| Compound | Symmetry | System | Functional | Calculated bandgap energy [eV] | measured |
|---|---|---|---|---|---|
| B₄N₃Sb | Amm2 | - | WC | 0.00 | - |
| PtPd₂CoTe₆ | R3̄ | at p = 1.5 GPa | SOGGA | 0.00 | - |
| Nb₂TaCa₄LiO₁₂ | I4/mmm | - | evGW@r²SCAN | 4.79 | - |
| Nb₃Si₅C₈ | P3m1 | - | rSCAN | 0.00 | - |
| C4H20B4Cl2N2O6 | P-1 | at 3 GPa | DFT-LDA | 3.62 | - |
| TlC4O2F2 | P-1 | - | HSE06 hybrid DFT | 3.99 | - |
| Ga₂Se₂Te | I4₁md | biaxially strained by +1.5% in the (001) plane, cell otherwise fixed | evGW0@r²SCAN | 3.18 | - |
| TlSbP₂S₆ | P2₁ | - | r2SCAN meta-GGA | 2.35 | band gap 2.34 eV (powder, diffuse reflectance) |
| NiCo₂Ge | P4/mmm | - | HSE06 hybrid DFT | 0.00 | - |
| phosphorus trifluoride | Ama2 | - | LC-ωPBE | 13.13 | - |
| Sc₅PSe₄ | I4/m | at p = 4 GPa | HSE06 hybrid DFT | 0.00 | - |
| zinc selenide | P6₃mc | using the ZnS cell parameters | HSE06 hybrid DFT | 3.03 | unstrained ZnSe (F-43m): band gap 2.7 eV (bulk) |
| Mn₂Pt₃Co₄ | C2/m | (001)-plane biaxial strain: -1.2% | HSE06 hybrid DFT | 0.00 | - |
| Pb₃Se₄ | C2/m | using the Sn₃Se₄ cell parameters | r2SCAN meta-GGA | 0.00 | - |
| CoZrAs | P4/nmm | - | HSE06 hybrid DFT | 0.00 | - |
| YLiBr₄ | P2/m | uniaxial strain ε = -1% along [010] | HSEsol | 4.18 | - |
| WSTe | P2/m | - | HSE06 hybrid DFT | 0.00 | - |
| HfH₄ | C2/c | at p = 2 GPa | r²SCAN-L | 0.00 | - |
| Sn3SeTe2 | I4/mmm | +1.5% uniaxial strain along [001], other dimensions held | r2SCAN meta-GGA | 0.00 | - |
| GaNaP | C2/m | - | HSE06 hybrid DFT | 1.10 | - |
| MoBaSbO₆ | P312 | - | WC | 0.00 | - |
| AlCdCuTe₃ | Cm | - | vdW-DF-cx | 0.58 | - |
| PdCaO₃ | P6₃mc | - | AM05 | 1.56 | - |
| ilmenite zinc metastannate | - | at p = 10 GPa | QSGW | 4.91 | ZnSnO3 (R-3) at ambient pressure: band gap 3.7 eV (powder, optical absorption) |
| NiCoFe₂Mn | Fmm2 | uniaxial strain ε = -1% along [010] | HSE06 hybrid DFT | 0.00 | - |
| InScY₂N₄ | I4̄m2 | - | BLYP | 0.94 | - |
| GeH₃BrClF | Pnma | - | HSE06+D3(BJ) | 3.94 | - |
| GeSb2S4 | R3m | -1.6% biaxial strain in the (0001) plane | PBEsol0 | 0.64 | - |
| Sn₂S₃Se | C2/m | - | TM | 1.11 | - |
| NiLaLi₂ | Cmcm | - | HSE06 hybrid DFT | 0.00 | - |
| Cs₂PoI₆ | Fm3̄m | - | optB88-vdW | 1.14 | - |
| Pb₄Po₃Te | Pm3̄m | - | r2SCAN meta-GGA | 0.62 | - |